Computed values

crystal & space group & system & expt. & theory & remark & result \\
\hline
hexagonal InBC & P6$_3$/mmc, no. 194 & - & - & DFT (PBEsol) & - & V/N 12.0 Å3/atom \\
rhombohedral HgZnTe$_2$ (mercury zinc telluride) & R3m, no. 160 & +4.5% shear strain between [1-100] and [0001] & - & r2SCAN meta-GGA & - & mean nearest-neighbor separation 2.711 angstrom; shortest Hg nearest-neighbour distance 2.799 angstrom; maximum first-shell bond length around mercury 2.826 angstrom \\
TaNb3Se8 & P2/m & -0.75% uniaxial strain along [100] & - & DFT (PBEsol) & - & maximum first-shell bond length around niobium 2.601 angstrom \\
trigonal HfZr$_3$Se$_8$ (hafnium zirconium selenide) & P$\bar{3}$m1, no. 164 & +1.6% biaxial strain in the (0001) plane & - & optB88-vdW & - & V/N 26.4 Å3/atom \\
hexagonal Zn$_2$SeTe & P$\bar{6}$m2, no. 187 & - & - & DFT (PBE) & doubtful & mass per unit volume 6.400 g/cc \\
trigonal CsBiMo$_2$O$_8$ (cesium bismuth molybdenum oxide) & P$\bar{3}$m1, no. 164 & - & - & r2SCAN meta-GGA & - & conduction-band effective mass 1.56 m0 \\
orthorhombic CdCl$_2$ (cadmium chloride) & Pnnm, no. 58 & - & CdCl2 (R-3m): volume = 24.94 Å³/atom (diffraction) & PET-OMAD-S (machine-learned potential) & - & V/N 24.4 Å3/atom \\
tetragonal Hg$_2$FI & I4mm, no. 107 & - & - & SevenNet-0 (machine-learned potential) & - & frequency of the lowest Γ-point optical mode (negative values denote imaginary frequencies) -31.65 1/cm \\
cubic intermetallic MnRhCoSn & F$\bar{4}$3m, no. 216 & at 15 GPa & - & CHGNet 0.3.0 (machine-learned potential) & - & V/N 13.6 Å3/atom \\
Na4TeO5 & P-1 & -3.6% biaxial strain in the (100) plane, other dimensions held & - & DFT (PBE) & - & mean nearest-neighbor separation 2.090 angstrom; shortest Na nearest-neighbour distance 2.259 angstrom; maximum first-shell bond length around sodium 2.664 angstrom \\
cubic Gd$_3$Al$_2$Sb$_3$P$_6$ & I$\bar{4}$3m, no. 217 & - & - & PBE+U & - & formation energy -0.03 eV per atom \\
monoclinic Hf$_2$P$_3$I$_3$ & Pm, no. 6 & - & - & rev-vdW-DF2 & - & V/N 30.3 Å3/atom \\